Simulation summary

Compound & Symmetry & lab value & Method & Bulk modulus [GPa] \\
\hline
potassium rubidium hydride (K$_3$RbH$_4$) & Pm$\bar{3}$m & - & DFT (PBE) & 14 \\
cadmium mercury sulfide (Cd$_3$HgS$_4$) & P$\bar{4}$3m & - & Stillinger-Weber (force field) & 63 \\
zinc metasilicate & C2/m & ZnSiO3 (ilmenite): bulk modulus = 216 GPa (K' assumed 4, static compression XRD) & MACE-MPA-0 (machine-learned potential) & 166 \\
A15 Mo3Al & Pm-3n & - & EAM (force field) & 211 \\
titanium zirconium ruthenium oxide (Ti$_2$ZrRuO$_8$) & Immm & - & SevenNet-0 (machine-learned potential) & 202 \\
antimony(III) telluride & Pnma & Sb2Te3 (R-3m): bulk modulus = 40 GPa (equation of state with B' = 4.0) & PET-OMat-S+D3(BJ) (machine-learned potential) & 28 \\
bcc barium & - & bulk modulus = 10.3 GPa (bcc) & r2SCAN meta-GGA & 8 \\
LiCuO2 & C2/m & - & SevenNet-l3i5 (machine-learned potential) & 88 \\